Simulation summary

Compound; Symmetry; System; Functional; Theoretical band gap [eV]; measured
CdP₂; Pna2₁; -; DFT (LDA); 1.32; CdP2 (phase not stated): band gap = 2.02 eV
CsAgSnCl₆; P312; +6.75% [112̄0]/[11̄00] shear strain; hybrid DFT (HSE06); 3.30; -
beta-Cu₂HgI₄; I4̄2m; -; DFT (r2SCAN); 0.89; Cu2HgI4 (I-42m): band gap = 1.96 eV (film, optical measurement)
ordered Si₀.₅Ge₀.₅O₂; P1; under 4 GPa pressure; GLLB-SC; 7.82; -
chalcopyrite AgInS₂; I4̄2d; -; OFR2; 0.46; band gap = 1.9 eV (chalcopyrite, 298 K, low-temperature form)
Zn₅Si; P6̄2m; fixed Cu₅Si cell; HISS+SOC; 0.00; -
Ag2InBS4; I-4; +2% biaxial strain in the (001) plane; GW (G₀W₀@HSE06); 2.48; -
Lu₆TeS₁₂; R3̄; -; MS1; 0.00; -
MgIr2In; P4/mmm; -; DFT-PBEsol; 0.00; -
L12 PtNi3; Pm-3m; +2% biaxial strain in the (110) plane, other dimensions held; hybrid DFT (HSE06); 0.00; -
Pb₃HgTe₄; R3m; fixed Cd₃HgTe₄ cell; DFT (LDA); 0.00; -
Sc₃AuGa₂AlGe₂; Amm2; -; hybrid DFT (HSE06); 0.00; -
Pd₂Au; I4/mmm; -; DFT (r2SCAN); 0.00; -
V₃Cu₄; P6/mmm; -; hybrid DFT (HSE06); 0.00; -
SrGaP; P4/nmm; fixed SrSnP cell; hybrid DFT (HSE06); 0.00; -
InGa2AlAs4; Pmm2; +1.6% biaxial strain in the (001) plane, other dimensions held; hybrid DFT (HSE06); 1.05; -